Benchmark for Nb5Ga13 (Cmmm)

Volume
- experiment: 15.99 Å³/atom (diffraction)
- calculated, PET-OMAD-S (machine-learned potential): 15.66 Å³/atom
- calculated, r2SCAN: 15.88 Å³/atom
- calculated, PBE: 16.28 Å³/atom